CoNi4Si10 in I4/m, ε_biax = -1% in the (001) plane by LAK => calculated band gap 0.00 eV
Cu2ZnHfSe4 in I-4, uniaxial strain ∥ [001]: +2% by PBEsol => calculated band gap 0.97 eV
rock-salt ytterbium(II) selenide in Fm-3m, biaxially strained by +3% in the (001) plane, cell otherwise fixed by HSE06 (remark: 4f levels left out) => calculated band gap 2.78 eV; vs lab value: unstrained YbSe (Fm-3m): optical gap 1.5 eV (optical absorption)
Hf2Zr3VN6 in C2, uniaxial strain ∥ [010]: +3% by r²SCAN => calculated band gap 0.00 eV
CaAgGaSb2 in P3m1, ε_biax = +2% in the (0001) plane by PBEsol => calculated band gap 0.00 eV
SiGeAs2O in P21 by HSE06@PBE => calculated band gap 1.49 eV
4H-SnS2 in P63mc by r²SCAN+D3(BJ) => calculated band gap 1.59 eV; vs lab value: band gap 2.22 eV (4-layer polytype, optical absorption)
TiTa2Nb2Ru5 in P4/mmm, pressure: 7.5 GPa by PBEsol => calculated band gap 0.00 eV